{"compound": "1T-PdSe2", "space_group": "P-3m1", "method": "rev-vdW-DF2", "average volume per atom [Å³ per atom]": 20, "observed": "PdSe2 (Pbca): volume = 21.20 Å³/atom (diffraction)"}
{"compound": "cubic niobium(IV) carbide", "system": "uniaxial strain ∥ [111]: +2.25%, transverse dimensions constant", "method": "DFT-HSE06", "calculated electronic band gap [eV]": 0.0, "observed": "unstrained NbC (Fm-3m): band gap = 0 eV (a metal, no gap)"}
{"compound": "In3Al2P5", "space_group": "I-4m2", "system": "under biaxial strain of -1% in the (001) plane", "method": "DFT-PBEsol", "calculated minimum vertical band gap [eV]": 1.218, "observed": "In3Al2P5 (alloy, P63mc): band gap = 2.23 eV (nanostructure, 300 K, photoluminescence)"}
{"compound": "GaAl2N3", "space_group": "Immm", "method": "SG4", "calculated minimum vertical band gap [eV]": 2.856, "observed": "GaAl2N3 (alloy, P63mc): band gap = 4.87 eV (film, optical transmittance and reflectance)"}
{"compound": "Mn2Co3Al", "space_group": "Cmmm", "method": "DFT-HSE06", "remark": "doubtful", "minimum optical phonon frequency ω_min at the Γ point (imaginary modes negative) [cm-1]": 59.11}
{"compound": "Pb3GeSe4", "space_group": "P4/mmm", "method": "PET-OMat-S (machine-learned potential)", "remark": "without LO-TO splitting", "highest phonon wavenumber at q = 0 (without LO–TO splitting) [cm-1]": 154}
{"compound": "RbAgH2Cl4", "space_group": "I222", "method": "DFT-r2SCAN", "average volume per atom [Å³ per atom]": 24}
{"compound": "BeCdHgZnS4", "space_group": "Pm", "method": "evGW@r2SCAN", "calculated electronic band gap [eV]": 2.8}
{"compound": "InGa3P2As2", "space_group": "P3m1", "system": "at p = 2 GPa", "method": "optB88-vdW", "average volume per atom [Å³ per atom]": 23}
{"compound": "CsYIn2Br6", "space_group": "R3", "method": "GW (G0W0@r2SCAN)", "calculated electronic band gap [eV]": 5.2}
{"compound": "CaAgP", "space_group": "P63/mmc", "method": "rev-vdW-DF2", "formation energy [eV per atom]": -0.8}
{"compound": "WAu2Ag", "space_group": "P4/mmm", "method": "vdW-DF3-opt1", "formation energy [eV per atom]": 0.2}
{"compound": "KGaSnSeS3", "space_group": "P1", "method": "DFT (LDA)", "elastic-constant Debye temperature T_D [K]": 199.5}
{"compound": "TiS (titanium(II) sulfide)", "space_group": "P-6m2", "system": "shear strain of +1.5% between the [1-100] and [0001] directions", "method": "DFT-r2SCAN", "D(E) averaged from about 0.2 eV below to about 0.2 eV above E_F [states/eV per atom]": 0.163, "mean Fermi speed [10⁵ m/s]": 2.411, "energy relative to the unstrained structure [meV/atom]": 1.502, "stress in shear [GPa]": 2.161}
{"compound": "antiperovskite tetramanganese nitride", "system": "uniaxial strain ∥ [001]: +1.5%, transverse dimensions constant", "method": "DFT-PBEsol", "remark": "doubtful; without LO-TO splitting", "highest phonon wavenumber at q = 0 (without LO–TO splitting) [cm-1]": 653}
{"compound": "Hg2Mg2Se3Te", "space_group": "P-4m2", "system": "under biaxial strain of +1.6% in the (100) plane, other dimensions fixed", "method": "PET-MAD-S 1.6 (machine-learned potential)", "remark": "without LO-TO splitting", "highest phonon wavenumber at q = 0 (without LO–TO splitting) [cm-1]": 290}
{"compound": "TaW4Ti", "space_group": "Cmm2", "method": "DFT-r2SCAN", "average volume per atom [Å³ per atom]": 16}
{"compound": "WRu2Cu", "space_group": "Cmcm", "method": "optB88-vdW", "D(E) averaged from about 0.2 eV below to about 0.2 eV above E_F [states/eV per atom]": 0.758}
{"compound": "RbBa2TaO5", "space_group": "Immm", "method": "DFT-PBEsol", "calculated minimum vertical band gap [eV]": 3.423}
{"compound": "Ba2CaTe3", "space_group": "P-3m1", "method": "SevenNet-l3i5 (machine-learned potential)", "B_0 [GPa]": 30}
{"compound": "Ni3PdTl8", "space_group": "Pm-3m", "method": "DFT-HSE06", "remark": "doubtful", "D(E) averaged from about 0.4 eV below to about 0.4 eV above E_F [states/eV per atom]": 0.369}
{"compound": "MnBi2", "space_group": "Pnnm", "system": "cell parameters taken from MnSb2", "method": "PET-OMat-S (machine-learned potential)", "minimum optical phonon frequency ω_min at the Γ point (imaginary modes negative) [cm-1]": 43.21}
{"compound": "K2MgZnF6", "space_group": "Fm-3m", "method": "DFT-PBEsol", "formation energy [eV per atom]": -2.9}
{"compound": "AcAgOTe", "space_group": "P4/nmm", "method": "DFT-PBEsol", "elastic tensor component C13 [GPa]": 49.27, "elastic tensor component C33 [GPa]": 70.24, "elastic tensor component C44 [GPa]": 30.49, "ν (Hill average)": 0.296, "polycrystalline longitudinal sound velocity [km s⁻¹]": 3.503, "v_t (polycrystal) [km s⁻¹]": 1.885}
{"compound": "Pd2P", "space_group": "Fm-3m", "method": "DFT-HSE06", "remark": "doubtful: it includes the strain energy of another functional's geometry", "formation energy [eV per atom]": -0.5}
{"compound": "PbHgSe2", "space_group": "R3m", "method": "DFT (LDA)", "remark": "without LO-TO splitting", "highest phonon wavenumber at q = 0 (without LO–TO splitting) [cm-1]": 180}
{"compound": "Ag2Ge", "space_group": "P-1", "method": "DFT-PBEsol", "a [Å]": 4.027, "b-axis lattice constant [Å]": 5.017, "c-axis lattice parameter [Å]": 5.810, "crystal density [g/cm^3]": 9.376, "mean NN distance [Å]": 2.825, "average distance between Ge and its 12 nearest neighbours [Å]": 2.894}
{"compound": "SrLa2Se2F4", "space_group": "I4/mmm", "method": "DFT-HSE06", "calculated minimum vertical band gap [eV]": 2.222}
{"compound": "hcp Ag", "space_group": "P63/mmc", "method": "BEEF-vdW", "average volume per atom [Å³ per atom]": 19, "observed": "volume = 17.81 Å³/atom (diffraction)"}
{"compound": "SbSeBr (antimony selenide bromide)", "space_group": "Cmc21", "method": "BEEF-vdW", "average volume per atom [Å³ per atom]": 33}
{"compound": "CsRbLiInH6", "space_group": "P3m1", "method": "PET-OMat-S (machine-learned potential)", "remark": "without LO-TO splitting", "highest phonon wavenumber at q = 0 (without LO–TO splitting) [cm-1]": 1294}
{"compound": "Sr2CuO2I", "space_group": "R-3m", "method": "optB88-vdW", "remark": "doubtful", "harmonic mean of the directional hole effective masses [mₑ]": 8.117}